Simulation summary

- AgAsBa2 in Fm-3m, no. 225: HSE03 calculated smallest direct gap 0.756 eV
- O4PtZn2 in Cmmm, no. 65: DFT-HSE06 calculated smallest direct gap 3.124 eV
- Mg3Te7Zn4 in R3m, no. 160: DFT-r2SCAN calculated smallest direct gap 1.909 eV
- CsFr2I6K3 in C2/m, no. 12: TASK calculated smallest direct gap 6.811 eV
- Ga3AlP2As2 in Pmm2, at 1.5 GPa: DD-r²SCANH calculated smallest direct gap 2.264 eV
- AlGeNaO4 in I-4, no. 82, using the NaGaGeO4 cell parameters: DD-RSH-CAM calculated smallest direct gap 8.984 eV
- Cl2LiTl in Cmcm, no. 63: DD-r²SCANH calculated smallest direct gap 5.963 eV
- LuH2Br in R-3m: DD-r²SCANH calculated smallest direct gap 3.435 eV
- Mg3BeS4 in R-3m: DFT-HSE06 calculated smallest direct gap 3.694 eV
- Ga4PAs2Sb in Pmm2, on the lattice of Al4PAs2Sb: PBE0 calculated smallest direct gap 1.606 eV
- K3Tl2InO6 in C2/m: DFT-HSE06 calculated smallest direct gap 2.552 eV
- Br6K2LaRb in R3, no. 146: DFT-HSE06 calculated smallest direct gap 5.804 eV
- ClSbSe in R3m, no. 160: HSE06+D3(BJ) calculated smallest direct gap 1.467 eV
- wurtzite BP in P63mc, +2.25% biaxial strain in the (11-20) plane: DD-r²SCANH calculated smallest direct gap 3.290 eV; vs observed: BP (F-43m): smallest direct gap = 4.25 eV (film, photo- and electroreflectance)
- Al4InN5 in R-3m, no. 166, external pressure of 8 GPa: vdW-DF calculated smallest direct gap 3.719 eV; vs observed: Al0.8In0.2N (alloy, P63mc): band gap = 4.44 eV (film, in the basal plane, 300 K, spectroscopic ellipsometry)
- P2S3 in R-3m: DFT (LDA) calculated smallest direct gap 0.656 eV
- O6PbSnY2 in R-3, no. 148, using the La2PbSnO6 cell parameters: evGW@r²SCAN calculated smallest direct gap 4.349 eV
- GaHgInTe4 in I-4, no. 82: DFT-HSE06 calculated smallest direct gap 1.379 eV, hole mass (harmonic mean over directions) 0.230 m_e
- AsSr in Immm, no. 71: DFT-HSE06 calculated smallest direct gap 1.206 eV
- Föppl-structure LiO, (11-20) biaxial strain, ε = +2%: DFT-HSE06 calculated smallest direct gap 4.311 eV; vs observed: unstrained LiO (P63/mmc): optical gap = 3.0 eV (powder, 295 K, UV/Vis diffuse reflectance)
- K3NaS4Ti in P-43m, no. 215, using the NaAg3TiS4 cell parameters: evGW0@PBEsol calculated smallest direct gap 3.844 eV
- BrTeY in Pmmn, no. 59, (001) biaxial strain, ε = -1%: GW (G0W0 from HSE06) calculated smallest direct gap 2.633 eV
- AsGa5P3Sb in R3m, no. 160: DFT-HSE06 calculated smallest direct gap 0.605 eV, hole mass (harmonic mean over directions) 0.202 m_e
- Al2AsIn4PSb4 in C2, no. 5, external pressure of 2 GPa: MN12-SX calculated smallest direct gap 0.545 eV